First-principles data

* L12 Ni3Fe, -3% (001) biaxial strain: PET-OMat-S (machine-learned potential) volume 10.6 Å³/atom; vs experiment: unstrained Ni3Fe (Pm-3m): volume 11.14 Å³/atom (diffraction)
* B1 lead(II) telluride: r2SCAN meta-GGA volume 34.9 Å³/atom; vs experiment: volume 33.60 Å³/atom (diffraction)
* TaW2MoSi8 (tantalum tungsten molybdenum silicide) (P2/m): GGA-PBE volume 13.9 Å³/atom
* Mg2HfZrO6 (magnesium hafnium zirconium oxide) (I4/m): SevenNet-0 (machine-learned potential) volume 12.7 Å³/atom
* InAlSb2 (indium aluminum antimonide) (R3m), at a pressure of 8 GPa: MACE-MPA-0 (machine-learned potential) volume 28.8 Å³/atom
* Hg2Zn3S3Se2 (R3m): Stillinger-Weber (force field) volume 22.9 Å³/atom
* GaAl6As7 (I-4m2): GGA-PBE volume 23.8 Å³/atom
* NiAs-type molybdenum mononitride (P63/mmc): optB86b-vdW volume 10.1 Å³/atom; vs experiment: MoN (P63mc): volume 10.01 Å³/atom (diffraction)
* indium(III) oxide (In2O3) (R-3): PBE+D3 volume 14.0 Å³/atom; vs experiment: In2O3 (R-3c): volume 12.61 Å³/atom (diffraction)
* intermetallic Cu2Cd5 (P63/mmc), uniaxial strain ε = +1.5% along [0001]: GGA-PBE volume 19.2 Å³/atom
* PbSi5C4Ge2 (Pmm2): PET-OMat-S (machine-learned potential) volume 14.9 Å³/atom
* MgCd2ZnO4 (magnesium cadmium zinc oxide) (Cm), at a pressure of 15 GPa: PET-OMAD-S (machine-learned potential) volume 10.4 Å³/atom